{"compound": "MnAc2O4", "space_group": "I4/mmm, #139", "method": "SevenNet-0 (machine-learned potential)", "wavenumber of the lowest-lying optical phonon at the Brillouin zone centre (negative if imaginary) [1/cm]": -60.31}
{"compound": "Fe2Ni", "space_group": "Immm, #71", "expt.": "Fe2Ni (alloy, Fm-3m): Debye temperature = 372.7 K (from elastic constants, from ultrasonic elastic constants at 298 K)", "method": "DFT-PBEsol", "isotropic Poisson ratio (VRH)": 0.343, "longitudinal sound speed in the polycrystalline material [km/s]": 5.887, "transverse wave speed cT in a polycrystalline solid [km/s]": 2.881, "Debye temperature (elastic) [K]": 432.7}
{"compound": "scheelite lutetium orthovanadate", "expt.": "LuVO4 (I41/amd): volume = 12.80 Å³/atom (298 K, diffraction)", "method": "DFT-PBEsol", "atomic volume [A^3/atom]": 11.2}
{"compound": "Ti2MoN3", "space_group": "Immm, #71", "system": "at 3 GPa", "method": "DFT-r2SCAN", "lattice parameter a [Å]": 2.971, "b-axis lattice constant [Å]": 4.249, "c-axis length [Å]": 9.139, "crystallographic density Dx [g/cc]": 6.728, "mean nearest-neighbour distance [Å]": 2.096, "smallest first-neighbour distance of nitrogen [Å]": 2.073}
{"compound": "MnFePd2", "space_group": "I4/mmm, #139", "method": "SevenNet-l3i5 (machine-learned potential)", "remark": "not the ground state", "elastic stiffness constant C44 [GPa]": 70.65, "isotropic Poisson ratio (VRH)": 0.359, "longitudinal sound speed in the polycrystalline material [km/s]": 5.024, "transverse wave speed cT in a polycrystalline solid [km/s]": 2.358, "Debye temperature (elastic) [K]": 323.1}
{"compound": "C7H9N", "space_group": "C2/c, #15", "system": "at 3 GPa", "method": "B1WC", "computed band gap [eV]": 4.49}
{"compound": "CaO6I2", "space_group": "C2/c, #15", "method": "TM", "computed band gap [eV]": 3.34}
{"compound": "GaBN2", "space_group": "Aem2", "method": "rev-vdW-DF2", "atomic volume [A^3/atom]": 10.9}
{"compound": "MgCuZn2O4", "space_group": "I-42m", "method": "MACE-MPA-0 (machine-learned potential)", "wavenumber of the lowest-lying optical phonon at the Brillouin zone centre (negative if imaginary) [1/cm]": 105.9}
{"compound": "PtTa2Te6", "space_group": "P-1, #2", "method": "r2SCAN+rVV10", "density of states N(E) averaged over approximately EF ± 0.2 eV [states/eV per atom]": 0.452}
{"compound": "tin dioxide", "space_group": "C2/m, #12", "system": "on the lattice of PbO2", "expt.": "unstrained SnO2 (P42/mnm): band gap = 3.5 eV (approximate)", "method": "evGW0@PBEsol", "computed band gap [eV]": 1.31}
{"compound": "Zr2HfSn2Se10", "space_group": "P3m1, #156", "method": "DFT-HSE06", "computed band gap [eV]": 1.04}